| crystal | space group | case | theory | mean atomic volume [Å³/atom] | measured |
|---|---|---|---|---|---|
| Ba3In2As2P2 | C2 | - | MACE-MPA-0+D3(BJ) (machine-learned potential) | 30.5 | - |
| Ba5SrZn2 intermetallic | I4/mmm, tetragonal | - | BEEF-vdW | 48.0 | - |
| SnSiGe2 | P3m1, trigonal | at 4.5 GPa | PET-OMat-S (machine-learned potential) | 24.1 | - |
| Au3In intermetallic | P4/mmm, tetragonal | - | hybrid DFT (HSE06) | 18.9 | Au3In (Pmmn): volume 17.98 Å³/atom (diffraction) |